Simulation summary

DFT-r2SCAN predicts that titanium niobium arsenide (Ti3NbAs2) in Pmm2 has a mean atomic volume of 16.2 A^3/atom.
r2SCAN+rVV10 gives Zn2OS in P21 a D_calc of 4.77 g/cm3, a decomposition energy (negative if stable) of 41 meV per atom and a cohesive energy per atom of 3.60 eV atom⁻¹.
r2SCAN with the coupling to phonons gives rhodium germanide (RhGe4) in P3121 an electronic heat capacity coefficient γel (r2SCAN functional) of 5.82 mJ/(mol K²).
r2SCAN+rVV10 predicts that Ge5OSe4 in Pnma has a D_calc of 5.15 g/cm3, a decomposition energy (negative if stable) of 131 meV per atom and a cohesive energy per atom of 3.74 eV atom⁻¹.
DFT-r2SCAN gives the Mn-In compound Mn2In in I4/mmm a mean atomic volume of 17.4 A^3/atom.
r2SCAN+U predicts that Ni3SiO5 in P21/m has a site magnetic moment (max.) of 1.72 μB, a spontaneous magnetization of 0.13 T and a min(E_non-FM) − EFM of -41 meV per magnetic atom.
DFT-r2SCAN gives cobalt tin silicide (CoSnSi2) in P4/mbm a D_calc of 6.25 g/cm3, a decomposition energy (negative if stable) of 349 meV per atom, a cohesive energy per atom of 4.28 eV atom⁻¹ and an electronic density of states at the Fermi level N(EF) of 0.36 per eV per atom.
DFT-r2SCAN predicts that the Ti-Nb-Mn compound Ti3Nb2Mn7 in P-3m1 has a D_calc of 6.75 g/cm3, a cohesive energy per atom of 4.16 eV atom⁻¹ and an electronic density of states at the Fermi level N(EF) of 0.82 per eV per atom.
DFT-r2SCAN gives CuLiNaOF2 in P1 (remark: the magnetic order is undecided) a net spin moment of 0.17 Bohr magnetons per atom.
PBEsol+DMFT at 600 K with a fixed double counting, paramagnetic gives hafnium titanium carbide (Hf3TiC4) in Pm-3m a paramagnetic DMFT band gap of 0.0 eV, a DFT+DMFT mass enhancement factor of 1.02, a DMFT Sommerfeld coefficient Cel/T per formula unit of 2.6 mJ/(mol K²), a largest instantaneous local magnetic moment along one axis from DMFT of 1.48 μB and a DMFT long-time local moment along one axis in the paramagnetic state, maximum over sites of 0.00 μB.
HSEsol predicts that 2D layered perovskite caesium antimony iodide has an enthalpy of formation of -0.98 eV atom⁻¹.
DFT-r2SCAN predicts that platinum scandium zirconium oxide (PtSc2ZrO6) in Cm has a D_calc of 6.52 g/cm3 and a cohesive energy per atom of 6.74 eV atom⁻¹.
r2SCAN+rVV10 gives H3O15Ru3S2 in R3m a stabilization energy of the most stable spin configuration found, collinear or not, relative to the trial's own configuration of 0.0 meV per magnetic atom, an energy lowering due to spin noncollinearity with the structure frozen of 6.7 meV per magnetic atom, a stabilisation energy of non-collinear magnetic order with respect to the lowest-energy collinear order of 0.0 meV per magnetic atom, an energy gain of noncoplanar order over the lowest coplanar or collinear state of 0.0 meV per magnetic atom, a stabilisation of the most favourable collinear or non-collinear magnetic structure with respect to FM of 65 meV per magnetic atom and a magnetization allowing for noncollinear spins of 0.06 T.
DFT-r2SCAN gives the Zr-Ti-Mn-Cu compound ZrTi3Mn6Cu2 in P3m1 a site magnetic moment (max.) of 3.37 μB, a spontaneous magnetization of 0.91 T and an absolute spin polarisation at the Fermi level of 4 %.
DFT-r2SCAN gives manganese cobalt germanide (MnCoGe) in P63mc a D_calc of 8.05 g/cm3, a cohesive energy per atom of 4.12 eV atom⁻¹ and an electronic density of states at the Fermi level N(EF) of 0.352 per eV per atom.
r2SCAN+rVV10 predicts that nickel iron aluminum sulfide (NiFeAl2S5) in Cm (remark: the magnetic order is undecided) has a site magnetic moment (max.) of 3.60 μB, a spontaneous magnetization of 0.02 T, an absolute spin polarisation at the Fermi level of 38 % and a min(E_non-FM) − EFM of -22 meV per magnetic atom.
r2SCAN+U+rVV10 gives chromium oxide (Cr3O8) in C2/m a net spin moment of 0.00 Bohr magnetons per atom.
r2SCAN+rVV10 gives Hf3P2S3 in P3m1 an enthalpy of formation of -1.53 eV atom⁻¹.
r2SCAN+rVV10 predicts that CuSc2Te2F4 in P21/c has a D_calc of 4.33 g/cm3, a decomposition energy (negative if stable) of 35 meV per atom, a cohesive energy per atom of 5.13 eV atom⁻¹ and an electronic density of states at the Fermi level N(EF) of 0.11 per eV per atom.
r2SCAN+rVV10 predicts that YSnVS5 in C2/m has a mean atomic volume of 22.6 A^3/atom.
DFT-r2SCAN predicts that Y2Ge3N4 in P-4m2 has a mean atomic volume of 15.1 A^3/atom.
In experiments on Sr3BiN (Pm-3m), the band gap is 0.89 eV (powder, diffuse reflectance). HSE06 with spin-orbit coupling predicts that strontium bismuth nitride (Sr3BiN) in P63/mmc has a computed band gap of 0.74 eV.
DFT-r2SCAN gives iron hydride (Fe6H) in P4/nmm a bulk modulus B0 of 172 GPa.
r2SCAN+rVV10 predicts that LiCrTe2 in Fd-3m has a mean atomic volume of 23.2 A^3/atom.